Calculated properties

1. Mn4YLa3Si4 [P4mm]: r²SCAN density 5.42 g/cm³
2. AuRbF4 [I4/mcm]: HSE theoretical band gap 4.69 eV
3. YOI [P4/nmm]: r2SCAN+rVV10 formation energy -3.05 eV per atom
4. Pd2HgGe [Cmcm]: r²SCAN volume 16.8 Å³ per atom
5. CuCsCl3 [P-1]: r2SCAN+rVV10 (remark: the magnetic order is undecided) largest atomic moment 0.57 μB, magnetisation 0.02 T, lead of parallel spins over the best other order -0.3 meV per magnetic atom [experiment: CuCsCl3 (hexagonal, P6122): ordered moment 0.58 μB (for Cu, 4.2 K)]
6. KCr5Te8 [C2/m]: r²SCAN density 5.67 g/cm³, energy above competing phases -4 meV/atom, cohesive energy 3.17 eV/atom, states at Fermi level 0.21 per eV per atom
7. Ni6AlSi [P4/mmm]: r²SCAN volume 10.7 Å³ per atom
8. OsRe3N [P63mc]: r²SCAN formation energy -0.09 eV per atom
9. BeCd3S4 [I-42m]: r2SCANh net magnetic moment 0.00 μB per atom
10. NdAu2In [Fm-3m]: r2SCAN+rVV10 energy given off on taking up N2 1.98 eV per molecule
11. Pd3H2 [P-3m1]: GGA-PBEsol volume 9.7 Å³ per atom
12. BiTeCl [Amm2]: r2SCAN+D4 theoretical band gap 0.33 eV [experiment: BiTeCl (polar hexagonal layered, P63mc): band gap 0.7 eV (optical spectroscopy)]
13. VCrTl2Cl6 [C2]: r²SCAN formation energy -1.43 eV per atom
14. Ir3TmB3 [P63/m]: GGA-PBE shear modulus 77 GPa, Young's modulus 198 GPa
15. ZnCN2 [P63/mmc]: r²SCAN density 4.13 g/cm³, energy above competing phases 62 meV/atom, cohesive energy 4.75 eV/atom
16. MgOHCl [P63mc]: HSE theoretical band gap 5.83 eV
17. O3-TiNaO2: r²SCAN formation energy -2.70 eV per atom
18. BaSO4 [Pnma]: DD-r2SCANH with spin-orbit coupling excess of the least direct gap over the band gap by DD-r2SCANH 0.07 eV
19. PbAuBa [P-62m]: GGA-PBE volume 31.6 Å³ per atom
20. Ni8Nb [I4/mmm]: GGA-PBE net magnetic moment 0.14 μB per atom
21. WSrBa2O6 [C2/m]: PBE0 formation energy -2.81 eV per atom
22. VMgTlO4 [R3], species: H2O: r²SCAN energy given off on taking up H2O 1.00 eV per molecule, mass that the first step takes up as H2O 1.8 %
23. ZnNa2S2 [P42/mcm]: HSE volume 20.9 Å³ per atom
24. NaBO2 [Pnma]: r²SCAN formation energy -2.39 eV per atom [experiment: NaBO2 (R-3c): formation enthalpy -977 kJ/mol (298 K)]
25. CrBe3O5H [P-3m1]: r2SCAN+rVV10 largest atomic moment 2.29 μB, lead of parallel spins over the best other order -154.3 meV per magnetic atom
26. W2Mg3Sr3O12 [Ia-3d]: r²SCAN volume 13.2 Å³ per atom
27. YOBr [Pmmn]: HSE theoretical band gap 5.65 eV
28. Mo5O14Cl2 [Pc]: r2SCAN+rVV10 shear modulus 26 GPa, Young's modulus 58 GPa
29. AlSrAsS [P3m1]: HSE formation energy -1.32 eV per atom
30. BaMnON [Cmcm]: r²SCAN density 5.54 g/cm³, energy above competing phases 85 meV/atom, cohesive energy 4.81 eV/atom
31. AuFe [P4/mmm]: r²SCAN self-consistent magnetic hardness κ in r2SCAN 0.00, self-consistent bound on the energy product in r2SCAN 0 kJ/m³, magnetisation μ0M in r2SCAN 1.21 T
32. Ag3BaGe2 [P6/mmm]: r²SCAN shear modulus 10 GPa, Young's modulus 28 GPa